How well do first-principles methods describe C14H8CuN6O2 (P-1)?

Volume. Calculations give 10.06 Å³/atom with r2SCAN+rVV10. Experiment gives 10.46 Å³/atom (100 K, diffraction).